{"formula": "Ba₂UMnS₆", "sg": "Fm3̄m", "case": "uniaxial strain ∥ [110]: +1.5%", "xc": "GGA-PBEsol", "max. atomic spin moment ms [Bohr magnetons]": 3.648, "strain energy [meV/atom]": 1.184, "applied uniaxial stress (σ > 0 for tension) [GPa]": 1.064}
{"formula": "MnFeGe", "sg": "Pmmn", "xc": "HSE", "remark": "doubtful: it includes the strain energy of another functional's geometry", "formation energy [eV/atom]": 0.0}
{"formula": "CdSe", "sg": "P63/mmc", "xc": "PET-OMat-S (machine-learned potential)", "C44 [GPa]": 2.65, "VRH Poisson's ratio": 0.431, "polycrystalline longitudinal sound velocity [km/s]": 3.301, "transverse sound velocity vt of the polycrystalline aggregate [km/s]": 1.147, "Debye temperature from elastic wave velocities [K]": 134.4, "experiment": "CdSe (P63mc): Poisson's ratio = 0.37, longitudinal speed of sound = 3.86 km/s (single crystal, 300 K, piezoelectrically active mode), transverse speed of sound = 1.622 km/s (polycrystal, 295 K, ultrasonic pulse-echo), Debye temperature = 180 K"}
{"formula": "Ni₃In₂Se₂ shandite", "case": "+1% (0001) biaxial strain", "xc": "MACE-MPA-0 (machine-learned potential)", "strain energy [meV/atom]": 1.185, "mean in-plane stress (negative in compression) [GPa]": 1.050}
{"formula": "Au3PO4", "sg": "P-43m", "xc": "r²SCAN", "D_calc [g/cm3]": 9.682, "mean NN distance [Å]": 1.856, "lattice constant a [Å]": 4.900, "mean distance between the gold site and the 4 closest atoms [Å]": 2.378}
{"formula": "BaSrCa4P2As2", "sg": "I4mm", "xc": "GGA-PBEsol", "remark": "doubtful", "hole effective mass (harmonic mean over directions) [m_0]": 1.548}
{"formula": "CuAlS₂ (copper aluminium disulphide)", "sg": "P4₂/m", "xc": "r²SCAN", "formation energy [eV/atom]": -0.8}
{"formula": "SnZrS₃Te", "sg": "P3m1", "xc": "r2SCAN+rVV10", "density of states within about 0.2 eV of the Fermi energy [states/eV per atom]": 0.243}
{"formula": "CV₂", "sg": "P3̄m1", "case": "uniaxial strain ∥ [0001]: +2.4%", "xc": "HSE", "calculated band-gap energy [eV]": 0.0, "experiment": "unstrained VC0.5 (alloy, orthorhombic, Pbcn): band gap = 0 eV (a metal, no gap)"}
{"formula": "NiAgIr₆", "sg": "P4/mmm", "xc": "GGA-PBEsol", "magnetic moment per atom [μB/atom]": 0.3}
{"formula": "YTlSeTe", "sg": "P-6m2", "xc": "HSE", "compression modulus [GPa]": 36}
{"formula": "paratellurite (tellurium(IV) oxide)", "case": "+1% (001) biaxial strain", "xc": "r²SCAN", "lowest photon energy hν with α ≥ 10 μm⁻¹ [eV]": 3.753, "R(589 nm) [%]": 16.87, "RI at 589 nm": 2.394, "extinction coefficient k at 589 nm": 0.000, "RI at 193 nm": 1.881, "extinction coefficient k at 193 nm": 1.442, "experiment": "unstrained TeO2 (P41212): refractive index = 2.35"}
{"formula": "Ga2B2NP3", "sg": "P3m1", "xc": "TASK", "density of states within about 0.2 eV of the Fermi energy [states/eV per atom]": 0.065}
{"formula": "Co₂CuIn₄", "sg": "C2/m", "xc": "GGA-PBEsol", "formation energy [eV/atom]": 0.2}
{"formula": "Mg₂AlSi₂", "sg": "Immm", "case": "uniaxial strain ∥ [010]: +0.8%", "xc": "optB88-vdW", "density of states within about 0.2 eV of the Fermi energy [states/eV per atom]": 0.358}
{"formula": "ordered Cd₀.₃₇₅Hg₀.₆₂₅O", "sg": "P1", "xc": "rev-vdW-DF2", "calculated band-gap energy [eV]": 0.6}
{"formula": "La₃NOS₂", "sg": "C2/m", "xc": "MACE-MPA-0+D3(BJ) (machine-learned potential)", "compression modulus [GPa]": 68}
{"formula": "ordered Sn₀.₈Si₀.₂C", "sg": "R3m", "case": "in the Ge₄SiC₅ lattice", "xc": "r2SCAN+rVV10", "calculated band-gap energy [eV]": 0.0}
{"formula": "PbSnSeTe", "sg": "Pmm2", "xc": "r²SCAN", "lattice constant a [Å]": 4.415, "b lattice parameter [Å]": 6.323, "c lattice constant [Å]": 8.989, "D_calc [g/cm3]": 7.048, "mean NN distance [Å]": 3.018, "minimum first-shell distance around Pb [Å]": 3.014}
{"formula": "V₂Pt₃S₄Se₆", "sg": "P3m1", "xc": "r2SCAN+D3(BJ)", "lattice constant a [Å]": 3.583, "c lattice constant [Å]": 27.00, "D_calc [g/cm3]": 7.130, "mean NN distance [Å]": 2.455, "minimum first-shell distance around Pt [Å]": 2.404, "longest Pt–X distance (X = first-shell neighbor) [Å]": 2.489}
{"formula": "Ti₅W₄", "sg": "I4/mmm", "xc": "GGA-PBEsol", "density of states within about 0.2 eV of the Fermi energy [states/eV per atom]": 1.429}
{"formula": "PaRu₂In", "sg": "Fm3̄m", "case": "+0.8% (001) biaxial strain", "xc": "GGA-PBEsol", "strain energy [meV/atom]": 0.990, "mean in-plane stress (negative in compression) [GPa]": 1.347}
{"formula": "L12 TiCo₃", "sg": "Pm3̄m", "case": "under uniaxial strain of +2.4% in the [111] direction, other dimensions fixed", "xc": "r²SCAN", "remark": "doubtful", "magnetic moment per atom [μB/atom]": 0.7}
{"formula": "COSe", "sg": "R3m", "case": "+3% (101̄0) biaxial strain", "xc": "r2SCAN+D3(BJ)", "minimum optical phonon frequency ω_min at the Γ point (imaginary modes negative) [cm-1]": 79.94}
{"formula": "FrRbNaSb", "sg": "P3̄m1", "xc": "vdW-DF-cx", "mean atomic volume [Å3/atom]": 44}
{"formula": "Ni₂AgCuSn₄", "sg": "P3̄m1", "xc": "GGA-PBEsol", "minimum optical phonon frequency ω_min at the Γ point (imaginary modes negative) [cm-1]": 66.16}
{"formula": "Ta₅Sn₂C₃", "sg": "R3̄m", "xc": "GGA-PBEsol", "formation energy [eV/atom]": -0.5}
{"formula": "TiNi4Al5", "sg": "P4/mmm", "case": "+2% biaxial strain in the (001) plane, other dimensions held", "xc": "SevenNet-0 (machine-learned potential)", "strain energy [meV/atom]": 10.66, "mean in-plane stress (negative in compression) [GPa]": 6.262}
{"formula": "Ir₅Co", "sg": "Amm2", "case": "UUDD spin arrangement", "xc": "GGA-PBEsol", "mean NN distance [Å]": 2.649}
{"formula": "C₂H₄Sb₄", "sg": "Cc", "case": "at a pressure of 1.5 GPa", "xc": "rVV10", "minimum optical phonon frequency ω_min at the Γ point (imaginary modes negative) [cm-1]": 50.79}
{"formula": "HfMo₇", "sg": "P4/mmm", "xc": "r²SCAN", "D_calc [g/cm3]": 10.90, "mean NN distance [Å]": 2.748, "lattice constant a [Å]": 4.499, "c lattice constant [Å]": 6.396, "mean distance between the hafnium site and the 8 closest atoms [Å]": 2.785}
{"formula": "AsTe₂", "sg": "R3̄m", "xc": "LDA", "mean atomic volume [Å3/atom]": 27}